First-principles data

Crystal, Space group, Case, measured, Functional, Volume [Å³ per atom]
ordered PbS0.2Te0.8, I4/mmm, external pressure of 4 GPa, -, DFT-PBEsol, 29.7
delta-titanium nitride, -, "biaxial ε∥ = +0.75%, (110) plane", unstrained TiN (Fm-3m): volume 9.51 Å³/atom (diffraction), GFN1-xTB (tight binding), 9.3
N2ScTi, P4/mmm, external pressure of 10 GPa, -, DFT-PBEsol, 9.8
Au5Hg, P3m1, -, -, PET-OMAD-S (machine-learned potential), 17.6
YSc2Al2Sb5, R3m, -, -, DFT-PBE, 25.8
AsCuO6V, Cc, -, -, SevenNet-l3i5 (machine-learned potential), 13.6
AlN3ScY, Imm2, "biaxial ε∥ = +2.4%, (001) plane", -, DFT-PBEsol, 11.9
CaCuOS, Pmmm, -, -, DFT-PBE, 16.8